K2MnPO3F4 (P21/c): calculated and measured properties

Volume. Measurements give 14.96 Å³/atom (293 K, diffraction). Calculations give 15.54 Å³/atom with r2SCAN+U.